Simulation summary

Formula  Symmetry  System  Functional  Mean atomic volume [Å^3/atom]  lab value
LaFe4Sb12  Im-3  +0.75% biaxial strain in the (111) plane  DFT-PBEsol  22.1  -
orthorhombic LiNbO₃  Amm2, orthorhombic  -  DFT-PBEsol  12.3  LiNbO3 (R3c): volume = 10.55 Å³/atom (diffraction)
monoclinic HfS₃  P2₁/m, monoclinic  -  PBE+D3(BJ)  19.8  -
B2 NiAl  Pm-3m, cubic  under 2.5 GPa  SCAN  11.4  NiAl (Pm-3m) at ambient pressure: volume = 11.96 Å³/atom (diffraction)